{"formula": "ScAlO3", "sg": "R-3c", "xc": "WC", "mean electron mass [electron masses]": 2.16}
{"formula": "Hf3GeO8", "sg": "Immm", "xc": "DD-r2SCANH", "theoretical band gap [eV]": 4.97}
{"formula": "LiInAs", "sg": "P-3m1, #164", "xc": "PBEsol on HSE06 bands with spin–orbit coupling", "electron mobility at 300 K (mean over directions) [cm²/(V s)]": 3105, "electron mobility at 300 K (in the basal plane) [cm²/(V s)]": 2615, "electron mobility at 300 K (along c) [cm²/(V s)]": 4083, "hole mobility at 300 K (mean over directions) [cm²/(V s)]": 488.3, "hole mobility at 300 K (in the basal plane) [cm²/(V s)]": 144.1, "hole mobility at 300 K (along c) [cm²/(V s)]": 1177}
{"formula": "Mo2RhC", "sg": "P6_3/mmc, #194", "xc": "MACE-MPA-0 (machine-learned potential)", "lowest optical phonon at the zone centre (negative if imaginary) [cm⁻¹]": 67.66}
{"formula": "ordered GaP0.875As0.125", "sg": "F-43m, #216", "xc": "r2SCAN", "energy of formation [eV per atom]": -0.51}
{"formula": "Ir6Zn3Al2Ga", "sg": "Immm", "case": "+2.4% shear strain between [001] and [010]", "xc": "SevenNet-l3i5 (machine-learned potential)", "remark": "without LO-TO splitting", "top optical phonon [cm⁻¹]": 322}
{"formula": "ScTaB4", "sg": "Immm, #71", "xc": "RPA@r2SCAN", "energy of formation [eV per atom]": -0.93}
{"formula": "HfZr2Pt3Zn3", "sg": "Amm2, #38", "xc": "HSE06", "density of states within about 0.4 eV of the Fermi level [states/eV per atom]": 0.503, "highest zone-centre vibration of the computed cell [cm⁻¹]": 212.9, "energy of mixing from ZrPtZn and HfPtZn in the P-62m structure [meV/atom]": -0.210}
{"formula": "InAlP2", "sg": "P3m1", "case": "-2.25% uniaxial strain along [0001]", "xc": "PBEsol", "energy relative to the unstrained cell [meV/atom]": 4.921, "uniaxial stress, positive in tension [GPa]": -3.046}
{"formula": "Pb3Sn2S5", "sg": "R-3m, #166", "xc": "MACE-MPA-0 (machine-learned potential)", "volume [Å³ per atom]": 26.3}
{"formula": "Rb2AgAlI6", "sg": "Fm-3m, #225", "xc": "LDA", "theoretical band gap [eV]": 0.00}
{"formula": "high-pressure orthorhombic FeP4", "experiment": "volume 14.13 Å³/atom (diffraction)", "xc": "OFR2", "volume [Å³ per atom]": 14.0}
{"formula": "α-PbO2-type GeO2", "case": "-0.75% biaxial strain in the (001) plane", "experiment": "unstrained GeO2 (rutile, P42/mnm): band gap 4.6 eV (single crystal, spectroscopic ellipsometry)", "xc": "HSEsol", "theoretical band gap [eV]": 4.02}
{"formula": "Mg2HgGe", "sg": "Fm-3m", "xc": "r2SCAN", "volume [Å³ per atom]": 19.8}
{"formula": "Rb2FeBr4", "sg": "I4/mmm, #139", "xc": "PBEsol", "remark": "not the ground state", "elastic constant C44 [GPa]": -20.09, "largest spin moment on one atom [μB]": 3.511}
{"formula": "Hg3S2Se", "sg": "Imm2, #44", "xc": "PBEsol", "remark": "without LO-TO splitting", "top optical phonon [cm⁻¹]": 272}
{"formula": "AgBrCl", "sg": "P2_1/m, #11", "xc": "GFN1-xTB (tight binding)", "remark": "doubtful: it relaxed to a cell whose proportions differ from the given one's by over 8%", "bulk modulus [GPa]": 27}
{"formula": "Ta4NbVN6", "sg": "P-6, #174", "xc": "PBEsol", "energy of formation [eV per atom]": -1.29}
{"formula": "beta-Sn", "experiment": "volume 27.06 Å³/atom (298 K, diffraction)", "xc": "optB88-vdW", "volume [Å³ per atom]": 28.5}
{"formula": "MnFeAl", "sg": "P4/nmm", "xc": "LDA", "density of states within about 0.2 eV of the Fermi level [states/eV per atom]": 1.365, "spin polarisation near the Fermi level [%]": 41.64, "largest spin moment on one atom [μB]": 1.026}
{"formula": "Al3Zr", "sg": "P4/mmm, #123", "experiment": "Al3Zr (tetragonal, I4/mmm): band gap 0 eV (a metal, no gap)", "xc": "WC", "theoretical band gap [eV]": 0.00}
{"formula": "wurtzite AlSb", "sg": "P63mc", "case": "-0.75% biaxial strain in the (0001) plane", "xc": "r2SCAN", "energy relative to the unstrained cell [meV/atom]": 1.333, "mean in-plane stress, positive in tension [GPa]": -0.987}
{"formula": "sphalerite-type CdSe", "experiment": "CdSe (α, P63mc): formation enthalpy -143.8 kJ/mol (298.15 K, second law evaluation, transpiration vapour pressure)", "xc": "r2SCAN", "remark": "doubtful: it includes the strain energy of another functional's geometry", "energy of formation [eV per atom]": -0.75}
{"formula": "ScCuSe2", "sg": "C2/m, #12", "xc": "PBEsol", "volume [Å³ per atom]": 19.9}